Calculated properties

We ran GGA-PBEsol on CoPSe (P213) (remark: doubtful) and found that its static dielectric constant is 31.0. We ran non-SCC DFTB (tight binding) on α-quartz SiO2 (P3221) (+2% biaxial strain in the (0001) plane) and found that its cell volume per atom is 12.8 Å³/atom. Experimentally, unstrained SiO2 (P3221) has a volume of 13.03 Å³/atom (diffraction). We ran r2SCAN meta-GGA on Sc₆Co₂NiPt₃ (I4mm) (remark: doubtful) and found that its Hill-averaged shear modulus GH is 59.02 GPa, its Young's modulus (Voigt–Reuss–Hill average) is 153.3 GPa, its highest phonon frequency at q = 0 for the cell used in the calculation is 290.1 cm^-1, its energy of mixing ΔE_mix (reference states: Sc₃CoNi₂ and Sc₃CoPt₂, both in space group P4/mmm) is -5.211 meV per atom, its Poisson's ratio (Hill) is 0.299 and its polycrystalline longitudinal sound velocity is 4.915 km s⁻¹. When alpha-quartz GeO₂ (P3₁21) (-3% equibiaxial strain in (0001)) is calculated with HSE06 hybrid DFT, the lowest ω_opt(Γ) (< 0 if imaginary) is 128.4 cm^-1. We ran optB88-vdW on HfSiCSn (P3m1) and found that its DOS near EF (about ±0.2 eV) is 0.579 states/eV per atom and its mean carrier speed at the Fermi energy is 2.701 10⁵ m/s. We ran GGA-PBEsol on ordered Ba₀.₅Sr₁.₅SnS₄ (C2) and found that its cell volume per atom is 27.4 Å³/atom. We ran GGA-PBEsol on MoAs₂ (C2/m) (uniaxial ε_[001] = +4.5%, ε⊥ = 0) (remark: without LO-TO splitting) and found that its highest optical phonon frequency at Γ is 291 cm^-1. We ran r2SCAN meta-GGA on TlPbBr3 (R3c) and found that its cell volume per atom is 38.8 Å³/atom. When Na₂TaBiO₆ (R3) (pressure: 8 GPa) is calculated with HSEsol, the computed E_gap is 3.19 eV. When SrTlO₆I (P312) is calculated with DFT-LDA (remark: doubtful: it includes the strain energy of another functional's geometry), the formation energy is -1.52 eV/atom. When ordered RaSr₀.₅Ca₀.₅Br₄ (C2/m) is calculated with HSE06 hybrid DFT, the computed direct band gap is 5.318 eV. We ran SevenNet-l3i5 (machine-learned potential) on Mg₂HfO₄ (C2/m) (-0.75% equibiaxial strain in (100)) and found that its cell volume per atom is 13.0 Å³/atom. When ordered TiPtS₁.₅Se₂.₅ (Pm) (uniaxial ε_[001] = +2.25%, ε⊥ = 0) is calculated with HSE06+D3(BJ) (remark: doubtful), the computed E_gap is 0.24 eV. When orthorhombic WP₂ is calculated with GGA-PBEsol, the EPC constant λ is 0.199 and the electron mean free path (EMFP) at 300 K is 15.94 nm. When ordered CdSn₀.₅Si₀.₅As₂ (I-4) is calculated with SevenNet-l3i5 (machine-learned potential), the lowest ω_opt(Γ) (< 0 if imaginary) is 46.04 cm^-1. When BiCrF₆ (R-3) is calculated with r2SCAN+rVV10, the magnetic moment per atom is 0.38 Bohr magnetons per atom. When BaAgGe (P-6m2) is calculated with GGA-PBEsol, the electron mean free path (EMFP) at 300 K is 2.781 nm. We ran optB88-vdW on MgTi2Rh3 (P4/mmm) (remark: doubtful: it includes the strain energy of another functional's geometry) and found that its formation energy is -0.80 eV/atom. We ran GGA-PBEsol on NaMgHgSb (F-43m) and found that its cell volume per atom is 23.4 Å³/atom. We ran r2SCAN+rVV10 on PtS₆F₂ (C2/m) and found that its lowest ω_opt(Γ) (< 0 if imaginary) is 61.79 cm^-1. We ran GGA-PBEsol on ordered CuAlSe₀.₅S₀.₅Te (C2) and found that its lowest ω_opt(Γ) (< 0 if imaginary) is 57.03 cm^-1. We ran HSE06 hybrid DFT on Ti3C2Ta (P63/mmc) and found that its computed E_gap is 0.00 eV. When Tl₂HSCl (P4mm) is calculated with DFT-LDA (remark: without LO-TO splitting), the highest optical phonon frequency at Γ is 2439 cm^-1. When CdCrF6 (R-3) (on the lattice of ZnCrF6) is calculated with GGA-PBEsol, the lowest ω_opt(Γ) (< 0 if imaginary) is 115.8 cm^-1. We ran SevenNet-l3i5 (machine-learned potential) on CsNdSe2 (R-3m) and found that its formation energy is -1.74 eV/atom. We ran GGA-PBEsol on Ti₂Au₃ (P4/nmm) (remark: without LO-TO splitting) and found that its highest optical phonon frequency at Γ is 289 cm^-1. We ran PET-MAD-S 1.6+D3(BJ) (machine-learned potential) on PbCaF₄ (P4/mmm) (remark: without LO-TO splitting) and found that its highest optical phonon frequency at Γ is 363 cm^-1. We ran MACE-MPA-0 (machine-learned potential) on SrMg₂Y (P4/mmm) (remark: without LO-TO splitting) and found that its highest optical phonon frequency at Γ is 184 cm^-1. When Ca₃Te₂Se (Immm) is calculated with HSE06 hybrid DFT, the formation energy is -1.95 eV/atom. We ran rVV10 on AsSeCl (P3m1) (remark: without LO-TO splitting) and found that its highest optical phonon frequency at Γ is 259 cm^-1. When NaNiO₂ (P2₁/c) is calculated with WC, the DOS near EF (about ±0.4 eV) is 0.407 states/eV per atom, the spin polarization around the Fermi energy is 86.83 % and the highest spin magnetic moment among all atomic sites is 0.744 μ_B. In the lab, NaNiO2 (monoclinic Jahn-Teller distorted layered structure, C2/m) shows an ordered moment of 1 μB (powder, for Ni, neutron diffraction). When MgCaZn₃O₅ (Imm2) is calculated with HISS, the cell volume per atom is 12.7 Å³/atom.